{"compound": "tetragonal V₅Si₃", "method": "HSE06+D3", "site-resolved spin magnetic moment of V [μB]": 0.00}
{"compound": "EuOs₄Sb₁₂", "space_group": "Im3̄", "method": "B3LYP", "calculated band gap [eV]": 0.61}
{"compound": "trigonal Mg₃Bi₂", "method": "optB88-vdW", "aggregate shear modulus [GPa]": 14.8, "isotropic modulus of elasticity E [GPa]": 39.1, "aggregate Poisson's ratio": 0.324, "elastic modulus C11 [GPa]": 62.3, "elastic modulus C12 [GPa]": 32.3, "elastic modulus C13 [GPa]": 18.8, "expt.": "shear modulus 13.4 GPa (resonant ultrasound spectroscopy), Young's modulus 36 GPa (by resonant ultrasound spectroscopy)"}
{"compound": "B20 MnSi", "space_group": "P213", "method": "HSE06+D3", "mean atomic volume [Å³/atom]": 12.3, "expt.": "volume 11.84 Å³/atom (diffraction)"}
{"compound": "FeSb₂O₄", "space_group": "P4₂/mbc", "method": "optB88-vdW", "remark": "in its own antiferromagnetic order", "total magnetic moment per atom [μB per atom]": 0.00}
{"compound": "bixbyite-type Tm₂S₃", "system": "geometry: r2SCAN", "method": "DFT-HSE06", "remark": "4f levels left out", "calculated min. direct gap [eV]": 3.19}
{"compound": "rock-salt TbN", "method": "r²SCANh", "mean atomic volume [Å³/atom]": 14.9, "expt.": "volume 15.01 Å³/atom (diffraction)"}
{"compound": "MgTe₂O₅", "space_group": "Pbcn", "method": "DFT-PBEsol", "remark": "of the electrons alone, at long wavelengths", "optical refractive index": 2.17, "refractive index anisotropy (Δn)": 0.189}
{"compound": "Pd3Pb", "space_group": "Pm-3m", "method": "r²SCAN+rVV10", "formation energy per atom [eV atom⁻¹]": -0.33, "expt.": "formation enthalpy -0.307 eV per atom (give or take 0.032, by direct synthesis calorimetry)"}
{"compound": "NaB₁₅", "space_group": "Imma", "method": "PBE0", "formation energy per atom [eV atom⁻¹]": -0.05}
{"compound": "Cs2W3O9(TeO3)", "space_group": "P63", "method": "PBE0", "calculated min. direct gap [eV]": 4.89}
{"compound": "vacancy-ordered double perovskite Cs₂TeBr₆", "method": "BEEF-vdW", "formation energy per atom [eV atom⁻¹]": -1.16}
{"compound": "n = 2 Ruddlesden–Popper Sr₃Ti₂O₇", "method": "DFT-PBE", "formation energy per atom [eV atom⁻¹]": -3.09}
{"compound": "BaFeSi4O10", "space_group": "P4/ncc", "method": "MS2", "formation energy per atom [eV atom⁻¹]": -2.69}
{"compound": "zinc-blende ZnTe", "method": "PBE+D3", "remark": "without LO-TO splitting", "ω_max(Γ) [cm^-1]": 182, "expt.": "highest zone-centre phonon 176.8 cm⁻¹ (inelastic neutron scattering at room temperature)"}
{"compound": "monoclinic CsH₂PO₄", "space_group": "P2₁/m", "method": "revTPSS", "longitudinal velocity of sound [km s⁻¹]": 3.14, "S-wave velocity VS [km s⁻¹]": 1.66, "ΘD [K]": 207}
{"compound": "MnWO₄", "space_group": "P2/c", "method": "rVV10", "bulk modulus B0 [GPa]": 130, "expt.": "bulk modulus 131 GPa (single crystal, high-pressure single-crystal diffraction of Macavei and Schulz)"}
{"compound": "full-Heusler Co₂TiSi", "method": "vdW-DF3-opt2", "site-resolved spin magnetic moment of Co [μB]": 0.99, "site-resolved spin magnetic moment of Ti [μB]": 0.01}
{"compound": "TiS3", "space_group": "P21/m", "method": "vdW-DF2", "formation energy per atom [eV atom⁻¹]": -1.04}
{"compound": "hexagonal P₄O₁₀", "space_group": "R3c", "method": "MS2", "remark": "it relaxed far from the starting structure", "mean atomic volume [Å³/atom]": 17.6, "expt.": "volume 14.59 Å³/atom (diffraction)"}
{"compound": "rock-salt KCl", "method": "HSEsol", "aggregate shear modulus [GPa]": 10.4, "isotropic modulus of elasticity E [GPa]": 26.3, "aggregate Poisson's ratio": 0.269, "elastic modulus C11 [GPa]": 44.6, "elastic modulus C12 [GPa]": 6.2, "elastic modulus C13 [GPa]": 6.2, "expt.": "shear modulus 9.47 GPa (300 K, isotropic average from single-crystal constants), Young's modulus 25 GPa (cubic, polycrystal, 293 K), Poisson's ratio 0.29 (rocksalt), C11 39.8 GPa (rock-salt, single crystal, 293 K), C12 6.6 GPa (single crystal, 300 K)"}
{"compound": "CeTe₃", "space_group": "Cmcm", "method": "optB86b-vdW", "cell length a [Å]": 4.409, "length of lattice vector b [Å]": 25.328, "length of lattice vector c [Å]": 4.410, "expt.": "b = 26.02 Å (single crystal, X-ray diffraction, on the paper's own axes)"}
{"compound": "sillenite-type Bi₁₂TiO₂₀", "method": "HSE06+D3", "aggregate shear modulus [GPa]": 37.8, "isotropic modulus of elasticity E [GPa]": 95.7, "aggregate Poisson's ratio": 0.265, "elastic modulus C11 [GPa]": 144, "elastic modulus C12 [GPa]": 30.0, "elastic modulus C13 [GPa]": 30.0, "expt.": "C11 125 GPa (295 K), C12 28 GPa (295 K)"}
{"compound": "Cu3Mg(OH)6Cl2", "space_group": "P-3m1", "method": "HSEsol", "total magnetic moment per atom [μB per atom]": 0.17}